Computed values

InAl3P4 (space group P3m1) by DSH => theoretical smallest direct gap 2.642 eV
GeZr2O6 (space group Cm), on the lattice of HfZr2O6 by DFT-HSE06 => theoretical smallest direct gap 3.961 eV
ordered Mg₀.₅Zn₀.₅O (space group R3̄m) by LDA+U => theoretical smallest direct gap 3.903 eV [lab value: Mg0.5Zn0.5O (alloy, P63mc): band gap 4.5 eV (film)]
HfOSe (space group P4/nmm) by B1WC => theoretical smallest direct gap 1.827 eV
ordered PbS₀.₅Se₀.₂₅Te₀.₂₅ (space group P4mm) by DFT-HSE06 => theoretical smallest direct gap 0.925 eV
ordered In₀.₇₅Al₀.₂₅As₀.₇₅Sb₀.₂₅ (space group Pmm2) by DFT-HSE06 => theoretical smallest direct gap 0.504 eV, shear modulus (Hill average) 30.73 GPa, Young's modulus (Hill average) 78.17 GPa, Poisson's ratio (Hill average) 0.272, Vickers hardness (empirical estimate) 4.640 GPa, longitudinal speed of sound in a polycrystal 4.324 km/s
4H-SiC (space group P6₃mc), biaxially strained by -1.2% in the (0001) plane by SCAN+rVV10 => theoretical smallest direct gap 3.729 eV [lab value: unstrained SiC (cubic, F-43m): smallest direct gap 6.0 eV (300 K)]
tin sulfide (SnS₂) (space group R3̄m) by DFT-HSE06 => theoretical smallest direct gap 2.182 eV [lab value: SnS2 (CdI2 type, P-3m1): smallest direct gap 2.88 eV (single crystal, forbidden direct transitions, optical absorption)]
cesium potassium arsenide (CsK₂As) (space group Fm3̄m) by DFT-HSE06 => theoretical smallest direct gap 1.455 eV
CdCaOS (space group P6₃mc) by DFT-PBEsol => theoretical smallest direct gap 1.690 eV
ordered AgAl₀.₅Ga₀.₅S₀.₅Se₁.₅ (space group P1) by r2SCANh => theoretical smallest direct gap 2.134 eV
ordered In₀.₅Ga₀.₅N (space group R3m) by DFT-HSE06 => theoretical smallest direct gap 1.255 eV [lab value: In0.5Ga0.5N (alloy, wurtzite, P63mc): band gap 1.75 eV (film, 295 K, optical absorption)]